Computed values

SevenNet-l3i5+D3(BJ) (machine-learned potential) predicts that Mo1 S2 Se2 W1 (P3m1) (sheared by +3.6% between the [11-20] and [0001] axes) has an energy relative to the unstrained cell of 0.626 meV/atom and a shear stress of 0.265 GPa.
PET-OMAD-S+D3(BJ) (machine-learned potential) gives Tl3Ga3Se5Te (Cm) a bulk modulus of 34 GPa.
AM05 predicts that osbornite (TiN) ((001) biaxial strain, ε = -0.75%) (remark: without LO-TO splitting) has a highest zone-center phonon of 560 cm-1.
Experimentally, HfN (Fm-3m) has a shear modulus of 202 GPa (cubic), a Young's modulus of 420 GPa (ceramic, 298 K, 5% porosity), a C11 of 679 GPa (rock salt) and a C12 of 119 GPa (295 K, neutron scattering). r2SCAN gives rock-salt HfN (Fm-3m) a density of states within about 0.2 eV of the Fermi level of 0.294 states/eV per atom, a mean Fermi velocity of 11.20 10⁵ m/s, a shear modulus (Hill average) of 171.7 GPa, a Young's modulus (Hill average) of 430.8 GPa, an elastic constant C11 of 631.5 GPa and an elastic constant C12 of 122.4 GPa.
PBEsol predicts that PtPdNi2Si4 (Pm) (+2.4% biaxial strain in the (100) plane) has a lattice constant a of 5.229 Å, a lattice constant b of 3.513 Å, a lattice constant c of 11.89 Å, a density of 8.075 g/cm³, a mean distance to the nearest neighbour of 2.346 Å and a shortest distance from Pt to its first shell of neighbours of 2.411 Å.
PBEsol gives Bi1 Ga2 N12 Sc8 Y1 (C2/m) a computed band gap of 0.00 eV.
PBE predicts that Co3 Ge2 Pd1 Si2 (Pm) has a density of states within about 0.2 eV of the Fermi level of 0.422 states/eV per atom.
PET-MAD-S 1.6 (machine-learned potential) gives YSc2In2N5 (R3m) (+1% biaxial strain in the (0001) plane) a volume of 12.6 Å³/atom.